First-principles data

Compound; Symmetry; Theory; Calculated energy band gap [eV]; expt.
trigonal CaMg4ZnP4; P3m1; DFT-HSE06; 1.9; -
orthorhombic LaNi5Sb3; Cmcm; DFT-r2SCAN; 0.0; -
trigonal calcium magnesium nitride (CaMg2N2); P-3m1; DFT-HSE06; 3.3; band gap 3.25 eV (powder, optical reflectance)
TlAgS; Pnma; DFT-HSE06; 1.1; -
monoclinic silver plumbite (Ag2PbO2); C2/c; r2SCAN+rVV10; 1.4; -
orthorhombic TlYI4; Pbcn; DFT-r2SCAN; 3.2; -
orthorhombic barium tetrafluoroberyllate (BaBeF4); Pnma; GW (G0W0@r2SCAN); 12.4; -
tetragonal LaBiO2Se; I4mm; HSE06+D3; 2.5; -
triclinic Pb(OH)3; P1; DFT-r2SCAN; 2.1; -
3R-copper aluminum oxide; -; DD-r2SCANH with spin-orbit coupling; 4.0; -
tetragonal bismuth tellurochloride (BiTeCl); P4/nmm; DFT-HSE06; 1.0; BiTeCl (P63mc): band gap 0.77 eV (an absorption edge that doping may raise slightly, at 5 K, by infrared transmission, on thin flakes)
tetragonal tristrontium silicate (Sr3SiO5); I4/mcm; DD-r2SCANH with spin-orbit coupling; 7.2; -
triclinic ZnMo3Se4; P1; DFT-r2SCAN; 0.8; -
cubic Cs2Bi4OF12; F-43m; DFT-HSE06; 5.6; -
triclinic KAu(IO3)4; P1; DD-r2SCANH with spin-orbit coupling; 4.5; -
triclinic Li2ZnB2O5; P1; DFT-HSE06; 6.1; -